First-principles data

NpHf2Se6 (C2/m); HSE06; computed Eg 1.68 eV
Sr₂Mg₃Cu₂ (C2/m); r²SCAN; rigidity modulus 19.1 GPa; Young's modulus 48.3 GPa; Poisson's ratio (μ) 0.27; D_calc 3.50 g/cm³; B 34.0 GPa; universal anisotropy index A^U 0.85
Tl₂ZnCl₂F₂ (C2/m); r2SCAN+rVV10; me* 0.43 m0
CsKCaF₄ (I4mm); r²SCAN; energy above hull (E_hull) 46 meV per atom; cohesive energy per atom 4.48 eV/atom; D_calc 3.42 g/cm³
KAg₂F₄ (C2/c); r²SCAN; formation energy from the elements -1.76 eV/atom
C10H16N6O4S (P-1); r2SCAN+rVV10 shifted to the HSE06 gap; refractive index extrapolated to infinite wavelength 1.73; ε_inf 3.00; refractive index n (λ = 589 nm) 1.77; long-wavelength birefringence 0.261; Δn at 589 nm 0.291; V-number 28
Ni6ZnP3 (Cmc21); r²SCAN; avg. Bader vol. (Ni) 10.8 Å3; avg. Bader vol. (Zn) 12.6 Å3; avg. Bader vol. (P) 13.5 Å3
ZrIrGe2 (Immm); r²SCAN; Ge 4p orbital occupancy per atom 2.8; occupied Ge 4p band centre relative to EF -4.17 eV
Ba₂(ClO₂)₄·7H₂O (C2/c); r2SCAN+rVV10; V/N 10.9 Å³ per atom; vs measured: volume 11.38 Å³/atom (150 K, diffraction)
Hf₅Zr (P-62m); r²SCAN; C_abs/V of a small sphere in water (400–700 nm) 11 μm²/μm³; C_abs/V of a small sphere in water (700–1350 nm) 4.3 μm²/μm³
Ti₈TaNb₆ (R-3); r²SCAN; second-order elastic constant C11 161 GPa; second-order elastic constant C12 125 GPa; second-order elastic constant C13 110 GPa; second-order elastic constant C33 148 GPa; second-order elastic constant C44 20.6 GPa; second-order elastic constant C14 2.8 GPa
CsGdMnS₃ (Cmcm); r2SCAN+rVV10; avg. Bader vol. (Cs) 37.2 Å3; avg. Bader vol. (Gd) 16.5 Å3; avg. Bader vol. (Mn) 13.2 Å3; avg. Bader vol. (S) 33.0 Å3